When B1 OZn(110) surface (7.7 Å film) is calculated with LDA (remark: doubtful: it includes the strain energy of another functional's geometry), the surface energy is 1.87 J m⁻². When oxygen substituting for nitrogen (next to 1 Al and 4 Sc) in Al2N3Sc (P-3m1) (1 in 18) is calculated with PBE, the unit-cell parameter a is 3.493 angstrom, the c lattice constant is 12.75 angstrom, the average distance from the impurity site to the 5 nearest atoms is 2.153 angstrom and the relative change in mean atomic volume is -0.172 %. We ran PBE on vanadium substituting for titanium in N3Ti2Zr (I4/mmm) (1 in 10) and found that its ΔE_sub is 1.53 eV. We ran RPBE on the (11-20) surface of GaAlP2 (R3m) (5.8 Å film) (remark: doubtful: it includes the strain energy of another functional's geometry) and found that its surface energy is 0.80 J m⁻². When C5GeSi4Sn2 (Pm) is calculated with PBE, the volume is 13.9 Å^3/atom. We ran PBE on D019 Fe3Ge (P63/mmc) and found that its density of states within about 0.2 eV of the Fermi energy is 0.652 states/eV per atom, its spin polarisation near the Fermi level is -25.68 % and its max. atomic spin moment ms is 2.070 μB. As measured, it has an ordered moment of 2 μB (hexagonal kagome, Mn3Sn type, for Fe). When BaS3Ta(10-10) surface (P6_3/mmc) (12.0 Å film) is calculated with PBEsol (remark: doubtful: it includes the strain energy of another functional's geometry), the surface energy is 0.34 J m⁻². When α-quartz GeO2(0001) surface (P3_121) (9.6 Å film) is calculated with r²SCAN (remark: doubtful: it includes the strain energy of another functional's geometry), the surface energy is 0.62 J m⁻².